Calculated properties

compound	symmetry	case	theory	remark	computed minimum direct energy gap [eV]	measured
PbZrO3	R-3	-	HSE06	doubtful: it relaxed to a cell whose proportions differ from the given one's by over 8%	4.894	-
CO2	P4_2/mnm	at 4 GPa	HISS	-	10.35	-
Cs2LiInCl6	Fm-3m	on the lattice of Cs2LiFeCl6	r²SCAN	-	3.617	-
InGaSSe	R3m	+0.8% biaxial strain in the (0001) plane	GW (G0W0 from r²SCAN)	-	1.606	-
W2MoSe6	P-6m2	+0.75% biaxial strain in the (0001) plane	evGW0@r²SCAN	-	1.975	-
TiP2O6F2	P-3m1	-	evGW0@r²SCAN	-	5.640	-
MgLa2TiO6	R-3	-	SCAN	-	3.792	-
CdIn2S4	R3m	on the lattice of ZnIn2S4	HSE06+D3(BJ)	-	0.532	unstrained CdIn2S4 (Fd-3m): smallest direct gap 2.62 eV (300 K, absorption)
SnPt2SSe5	P3m1	-	HSE06	-	1.383	-
Zn2Si2PSb2As	C2	-	HSE06	-	1.100	-
TiO3	Cmcm	-	r²SCAN+D3(BJ)	-	2.713	-
InGeTe3	R-3	-3% biaxial strain in the (0001) plane	PBEsol0	-	1.584	-
Cd4GeSiO8	P2/m	+2.4% biaxial strain in the (010) plane	PBE0-1/3	-	3.528	-
Pb2CdSnS4	P4mm	+1.5% biaxial strain in the (001) plane	PBE0	-	1.102	-
Zn4S2SeTe	Pm	-1.6% biaxial strain in the (001) plane	GW (G0W0 from r²SCAN)	-	1.867	-
TiClI3	P6_3mc	-	LDA	-	1.581	-
In2Ga4AlP7	R3m	at 4.5 GPa	HSE06	-	2.259	-
K6Na6BiSb3	Cm	-	r²SCAN0	-	1.521	-
C4H12F4O2Se2Sn2	P-1	+1.2% uniaxial strain along [100]	rVV10	-	3.683	-
InAlSbAs	P3m1	-	r²SCAN0	-	1.507	-
FeSi-type RuGe	-	+1.5% uniaxial strain along [001]	r²SCAN0	doubtful	1.445	unstrained RuGe (B20 cubic, P213): band gap 0.15 eV (ceramic, electrical resistivity)
Na3InCl6	R3	at 3 GPa	DD-r²SCANH	-	7.402	-
PAt3	R-3	-	TASK	-	1.855	-
C10H6O6	C2/c	at 3 GPa	BEEF-vdW	-	2.312	-